DFT results

According to r2SCAN, monoclinic Al2InN4Y (space group C2/m) has a volume per atom of 10.9 A^3/atom.

According to PBEsol, orthorhombic As2Nb5P4Ta (space group Imm2) (biaxially strained by -0.5% in the (001) plane) has a volume per atom of 16.0 A^3/atom.

Experimentally, unstrained N4Si3 (P63/m) has a volume of 10.39 Å³/atom (150 K, diffraction). According to PET-OMat-S+D3(BJ) (machine-learned potential), β-N4Si3 (space group P6_3/m) (biaxially strained by -2% in the (0001) plane) has a volume per atom of 10.1 A^3/atom.

According to PET-OMAD-S (machine-learned potential), trigonal MgO8Zn7 (space group P3m1) (biaxially strained by -1% in the (0001) plane) has a volume per atom of 11.7 A^3/atom.

In the lab, O3SrTi (Pm-3m) shows a volume of 11.91 Å³/atom (diffraction). According to vdW-DF-C09, cubic O3SrTi (space group Pm-3m) has a volume per atom of 11.9 A^3/atom.

According to MACE-MPA-0 (machine-learned potential), tetragonal HgOsTaZn (space group P4mm) (at p = 8 GPa) has a volume per atom of 16.1 A^3/atom.

According to PET-OMAD-S (machine-learned potential), trigonal Mg2O3Zn (space group P-3m1) (under uniaxial strain of +2% in the [0001] direction) has a volume per atom of 9.6 A^3/atom.

At the PBEsol level, hexagonal AsC2ClCo4 (space group P-6m2) (at p = 4 GPa) shows a volume per atom of 10.4 A^3/atom.

When BLuO3 (R-3c) at ambient pressure is measured, the volume is 11.31 Å³/atom (diffraction). According to MACE-MPA-0 (machine-learned potential), orthorhombic BLuO3 (space group Pnma) (at p = 3 GPa) has a volume per atom of 10.1 A^3/atom.

Experimentally, unstrained In2O7Si2 (C2/m) has a volume of 11.89 Å³/atom (300 K, diffraction). According to PET-MAD-S 1.6 (machine-learned potential), monoclinic In2O7Si2 (space group C2/m) (biaxially strained by +2% in the (001) plane) has a volume per atom of 12.2 A^3/atom.

At the LDA level, trigonal Mo3N4W (space group P-3m1) (under uniaxial strain of -2% in the [1-100] direction) shows a volume per atom of 9.6 A^3/atom.

At the PBE level, orthorhombic Fe4MnSi3 (space group Amm2) shows a volume per atom of 11.5 A^3/atom.

At the PBEsol level, orthorhombic MnWZn (space group Ama2) shows a volume per atom of 12.8 A^3/atom.

Experiment gives unstrained LaInO3 (Pnma) a volume of 13.97 Å³/atom (295 K, diffraction). At the PBE level, orthorhombic LaInO3 (space group Pnma) (+1% biaxial strain in the (001) plane) shows a volume per atom of 14.6 A^3/atom.

According to PBEsol, NiAs-type BiNi (space group P6_3/mmc) (biaxially strained by -0.8% in the (11-20) plane) has a volume per atom of 18.7 A^3/atom.

At the PET-OMat-S (machine-learned potential) level, monoclinic GeNi2Pd2Si3 (space group Pm) shows a volume per atom of 14.0 A^3/atom.

At the AM05 level, hexagonal OTe2Y2 (space group P-6m2) (under uniaxial strain of +2% in the [0001] direction) shows a volume per atom of 27.4 A^3/atom.

In the lab, CuGaO2 (R-3m) at ambient pressure shows a volume of 11.32 Å³/atom (diffraction). According to PBE, rhombohedral CuGaO2 (space group R3m) (at p = 6 GPa) has a volume per atom of 11.9 A^3/atom.

Experimentally, unstrained CFeO3 (R-3c) has a volume of 9.75 Å³/atom (diffraction). According to r2SCAN, calcite-type CFeO3 (under uniaxial strain of -3% in the [1-100] direction) has a volume per atom of 9.5 A^3/atom.

In experiments on NbN (P-6m2), the volume is 10.44 Å³/atom (diffraction). At the AM05 level, WC-type NbN (space group P-6m2) shows a volume per atom of 10.8 A^3/atom.

At the PBEsol level, orthorhombic C2Ge2Si3Sn (space group Pmm2) (biaxially strained by +3% in the (001) plane) shows a volume per atom of 17.1 A^3/atom.

At the rev-vdW-DF2 level, tetragonal Cd7S2Se6Sn (space group P4mm) shows a volume per atom of 22.9 A^3/atom.

According to r2SCAN+D3(BJ), cubic ClY (space group F-43m) has a volume per atom of 29.5 A^3/atom.

According to PBEsol, trigonal AlN2Sc (space group P-3m1) (biaxially strained by +1.5% in the (0001) plane) has a volume per atom of 10.0 A^3/atom.